compound	symmetry	case	method	remark	result	measured
Ba2SnO3	P21/c	-	r2SCAN+rVV10	-	formation energy -2.52 eV per atom	-
CuNi9O10	P-1	-	r2SCAN+U+rVV10	-	largest atomic moment 1.65 μB; magnetisation 0.06 T	-
HgPt	P6/mmm, #191	-	r²SCAN	-	volume 20.8 Å³ per atom	HgPt (P4/mmm): volume 16.88 Å³/atom (diffraction)
PdLa2S5	Pnma, #62	-	r2SCAN+rVV10	-	volume 22.4 Å³ per atom	-
InF3	P6_322, #182	NSP calculation	r²SCAN	-	volume 14.2 Å³ per atom	InF3 (R-3c): volume 15.19 Å³/atom (diffraction)
MgCs6Ge6Si2	Fmm2, #42	temperature: 300, carriers: electrons, doping: 19	AMSET in r2SCAN	-	mobility of electrons at 300 K by AMSET 24 cm²/(V s); Seebeck coefficient with 10¹⁹ electrons per cm³ at 300 K by AMSET -218 μV/K; peak power factor with electrons at 300 K by AMSET 6.4 μW/(cm K²)	-
Th4FeCoC4H2	Pmmm, #47	-	r²SCAN	-	bulk modulus 142 GPa	-
tetragonal ZrOS	P4/nmm	-	r²SCAN	-	volume 13.8 Å³ per atom	ZrOS (P213): volume 15.40 Å³/atom (diffraction)
MoGa3O6	Ia-3, #206	-	r²SCAN	-	formation energy -1.94 eV per atom	-
TcRh4O8	R-3m, #166	-	r²SCAN	-	density 6.93 g/cm³; energy above competing phases 285 meV/atom; cohesive energy 4.71 eV/atom; states at Fermi level 0.45 per eV per atom	-
CuZr2Ge2	C2/m, #12	-	r²SCAN	-	density 7.55 g/cm³; energy above competing phases 13 meV/atom; cohesive energy 5.32 eV/atom; states at Fermi level 0.43 per eV per atom	-
Mn2Rb7I11	Pc, #7	-	r2SCAN+U+rVV10	the magnetic order is undecided	largest atomic moment 4.66 μB; magnetisation 0.00 T; lead of parallel spins over the best other order 0.0 meV per magnetic atom	-
Mg10Bi2Te7	C2, #5	-	r2SCAN+rVV10	-	magnetic moment 0.00 μB per atom	-
BaTi4Cu2	P4/mmm	-	r²SCAN	the magnetic order is undecided	largest atomic moment 0.09 μB; magnetisation 0.01 T; size of the spin polarisation at Fermi level 6 %	-
Ni2ScGe2	I4/mmm, #139	-	r²SCAN	-	density 6.87 g/cm³; energy above competing phases 35 meV/atom; cohesive energy 4.81 eV/atom; states at Fermi level 0.72 per eV per atom	-
Ir9Os3Fe4	Pm-3n, #223	-	r²SCAN	-	magnetic moment 0.00 μB per atom	-